With DFT-PBEsol, we obtain for Mg3CdHfO6 (space group R3m) a V/N of 13.1 A^3/atom.
With MACE-MPA-0 (machine-learned potential), we obtain for cubic perovskite SrNbO3 (space group Pm-3m) (under 5 GPa pressure) a V/N of 13.2 A^3/atom. In experiments on SrNbO3 (Pnma) at ambient pressure, the volume is 13.07 Å³/atom (diffraction).